tetragonal TaNi₂Si₂ in #139 by GGA-PBEsol → K_0 218 GPa
r-BN in R3m, -1.5% biaxial strain in the (0001) plane by rMS-RPBEl → theoretical energy gap 4.57 eV [observed: unstrained BN (3-layer polytype, R3m): optical gap 5.95 eV (8 K, micro-photoluminescence)]
monoclinic KBiO₂ in #15, +2% equibiaxial strain in (010) by PET-MAD-S 1.6+D3(BJ) (machine-learned potential) → energy relative to the unstrained structure 4.682 meV/atom, mean in-plane stress σ_∥ (positive = tensile) 2.004 GPa
Mg2Zn3O5 in I4/mmm, +2% biaxial strain in the (001) plane by HSE → theoretical energy gap 3.28 eV [observed: Zn0.6Mg0.4O (alloy, wurtzite, P63mc): optical gap 4.35 eV (film, 298 K, approximate, excitonic absorption edge, barrier layers, optical transmittance)]
Fe3PdO in Pm-3m by SCAN → formation enthalpy -0.39 eV per atom
tetragonal Mg₂Zr₂Au₂AgZn in #115 by GGA-PBEsol → theoretical energy gap 0.00 eV
hexagonal BaMg₃Te₄ in #194 by SevenNet-0 (machine-learned potential) → K_0 42 GPa
ZrSn3S6Se2 in R-3m by GGA-PBEsol (remark: without LO-TO splitting) → maximum zone-center phonon frequency (no LO-TO splitting) 319 cm⁻¹
rhombohedral Na₂Li₂CaP₂ in #166 by SG4 → conduction-band effective mass 0.44 m_e
orthorhombic ZrPdIn in #63 by LDA → density of states N(E) averaged over approximately E_F ± 0.2 eV 0.646 states/eV per atom
GeO2 in Ima2, +1% uniaxial strain along [100] by r²SCAN → static relative permittivity 4.2 [observed: unstrained GeO2 (phase not stated): static permittivity 7.44 (in the basal plane, 298 K, infrared)]
rhombohedral CaPdAuGa in #160 by PET-OMAD-S (machine-learned potential) (remark: without LO-TO splitting) → maximum zone-center phonon frequency (no LO-TO splitting) 200 cm⁻¹
trigonal LiIrTe₂ in #164, strained +4.5% in shear between [112̄0] and [11̄00] by PET-OMAD-S (machine-learned potential) → lowest zone-center optical phonon frequency (negative if imaginary) 141.6 cm⁻¹
tetragonal LiZn₂AlSe₄ in #121 by vdW-DF2 → lowest zone-center optical phonon frequency (negative if imaginary) 74.42 cm⁻¹
rhombohedral LaAuMn₂ in #160 by GGA-PBEsol (remark: not the ground state; without LO-TO splitting) → maximum zone-center phonon frequency (no LO-TO splitting) 230 cm⁻¹
rhombohedral TaZrCN in #160 by GGA-PBEsol → ρ_0λ within the basal plane 8.044 10⁻¹⁶ Ω m², ρλ along the c-axis 12.94 10⁻¹⁶ Ω m²
In2AlBAs4 in Amm2 by HSE → formation enthalpy -0.14 eV per atom
cubic MoCd₄ in #229 by TM → net magnetic moment μ 0.44 μ_B/atom
hexagonal MgW₄AlC₂ in #187 by GGA-PBEsol → density of states N(E) averaged over approximately E_F ± 0.2 eV 0.554 states/eV per atom, G_VRH 115.3 GPa, Young's modulus (Voigt–Reuss–Hill average) 288.5 GPa, elastic modulus C11 334.2 GPa, elastic modulus C12 89.94 GPa, elastic modulus C13 142.2 GPa
cubic Cs₂GeCl₆ in #225 by HSE → theoretical energy gap 3.60 eV
orthorhombic Sr₂CdSb₂ in #36, +1% [001] uniaxial strain, lateral dimensions fixed by revM11 → theoretical energy gap 5.09 eV
monoclinic Ba₄SiGeS₄Se₄ in #6 by BEEF-vdW → formation enthalpy -1.59 eV per atom
Sc2PdAl6 in P-3m1 by rSCAN → density of states N(E) averaged over approximately E_F ± 0.2 eV 0.460 states/eV per atom
monoclinic Al₄B₂N₄AsP in #8 by GGA-PBEsol → average volume per atom 11.4 Å^3/atom